r2SCAN+U gives triclinic La$_{11}$V$_{4}$O$_{26}$ [P$\bar{1}$, #2] (remark: the magnetic order is undecided) a maximum local moment m$_{max}$ of 0.38 μB, a magnetisation μ$_{0M}$ of 0.02 T, a magnitude of the spin polarisation P at the Fermi energy of 100 % and an E(lowest non-FM order) − E(FM) of 0.0 meV per magnetic atom.
r2SCAN meta-GGA predicts that monoclinic Co$_{7}$Al$_{3}$ [C2/m, #12] has a maximum local moment m$_{max}$ of 2.19 μB, a magnetisation μ$_{0M}$ of 1.08 T, a magnitude of the spin polarisation P at the Fermi energy of 37 % and an E(lowest non-FM order) − E(FM) of 45 meV per magnetic atom.
r2SCAN meta-GGA predicts that tetragonal FePd$_{2}$Cu [P4/mmm, #123] has a maximum local moment m$_{max}$ of 3.35 μB, a magnetisation μ$_{0M}$ of 0.81 T, a magnitude of the spin polarisation P at the Fermi energy of 56 % and an E(lowest non-FM order) − E(FM) of 6 meV per magnetic atom.
r2SCAN meta-GGA gives monoclinic Y$_{15}$Ge$_{16}$VO$_{56}$ [Cm, #8] (remark: the magnetic order is undecided) a maximum local moment m$_{max}$ of 1.51 μB and a magnetisation μ$_{0M}$ of 0.02 T.
r2SCAN+D4 predicts that AgBi2F12 [P-1] has a maximum local moment m$_{max}$ of 0.60 μB, a magnetisation μ$_{0M}$ of 0.00 T and an E(lowest non-FM order) − E(FM) of -3 meV per magnetic atom.
r2SCAN+rVV10 gives tetragonal Zr$_{2}$Co$_{2}$In [P4/mbm, #127] a maximum local moment m$_{max}$ of 1.38 μB, a magnetisation μ$_{0M}$ of 0.00 T, a magnitude of the spin polarisation P at the Fermi energy of 0.00 % and an E(lowest non-FM order) − E(FM) of -32 meV per magnetic atom.
r2SCAN meta-GGA predicts that Th6MnHg2 [P-62m] has a maximum local moment m$_{max}$ of 2.62 μB, a magnetisation μ$_{0M}$ of 0.07 T, a magnitude of the spin polarisation P at the Fermi energy of 1 % and an E(lowest non-FM order) − E(FM) of 20 meV per magnetic atom.
r2SCAN+rVV10 gives cubic BaAg$_{7}$Cl$_{12}$ [Im$\bar{3}$, #204] (remark: the magnetic order is undecided) a maximum local moment m$_{max}$ of 0.05 μB, a magnetisation μ$_{0M}$ of 0.02 T, a magnitude of the spin polarisation P at the Fermi energy of 11 % and an E(lowest non-FM order) − E(FM) of 0.0 meV per magnetic atom.
r2SCAN meta-GGA predicts that triclinic Sr$_{4}$Sn$_{11}$IrO$_{16}$ [P1, #1] (remark: the magnetic order is undecided) has a maximum local moment m$_{max}$ of 0.47 μB, a magnetisation μ$_{0M}$ of 0.02 T and an E(lowest non-FM order) − E(FM) of 0.0 meV per magnetic atom.
r2SCAN+rVV10 gives rhombohedral Fe$_{3}$Co$_{3}$Si$_{2}$ [R3m, #160] a maximum local moment m$_{max}$ of 2.96 μB, a magnetisation μ$_{0M}$ of 1.49 T, a magnitude of the spin polarisation P at the Fermi energy of 100 % and an E(lowest non-FM order) − E(FM) of 89 meV per magnetic atom. Experimentally, Fe1.5Co1.5Si (alloy, Fm-3m) has a saturation moment per atom of 1.405 μB (1.8 K, SQUID magnetometry).
r2SCAN meta-GGA gives monoclinic GdB$_{2}$O$_{4}$(OH) [P2$_{1}$/c, #14] a maximum local moment m$_{max}$ of 6.85 μB, a magnetisation μ$_{0M}$ of 0.00 T and an E(lowest non-FM order) − E(FM) of -2 meV per magnetic atom.
r2SCAN meta-GGA predicts that orthorhombic V$_{2}$Mn$_{3}$Ga [Cmmm, #65] has a maximum local moment m$_{max}$ of 3.16 μB, a magnetisation μ$_{0M}$ of 0.59 T and a magnitude of the spin polarisation P at the Fermi energy of 39 %.
r2SCAN meta-GGA gives rhombohedral MnFe$_{8}$ [R$\bar{3}$, #148] (remark: the magnetic order is undecided) a maximum local moment m$_{max}$ of 3.43 μB, a magnetisation μ$_{0M}$ of 2.66 T, a magnitude of the spin polarisation P at the Fermi energy of 68 % and an E(lowest non-FM order) − E(FM) of 1 meV per magnetic atom.
r2SCAN meta-GGA predicts that La5Al9 [R-3m] (remark: the magnetic order is undecided) has a maximum local moment m$_{max}$ of 0.16 μB, a magnetisation μ$_{0M}$ of 0.02 T and a magnitude of the spin polarisation P at the Fermi energy of 14 %.
r2SCAN meta-GGA gives tetragonal Gd$_{10}$S$_{19}$ [P4$_{2}$/n, #86] (remark: the magnetic order is undecided) a maximum local moment m$_{max}$ of 6.99 μB, a magnetisation μ$_{0M}$ of 0.00 T and an E(lowest non-FM order) − E(FM) of -2 meV per magnetic atom.
r2SCAN meta-GGA predicts that hexagonal Y$_{2}$NpRu$_{3}$ [P6$_{3}$/mmc, #194] has a maximum local moment m$_{max}$ of 2.10 μB, a magnetisation μ$_{0M}$ of 0.00 T, a magnitude of the spin polarisation P at the Fermi energy of 0.00 % and an E(lowest non-FM order) − E(FM) of -10 meV per magnetic atom.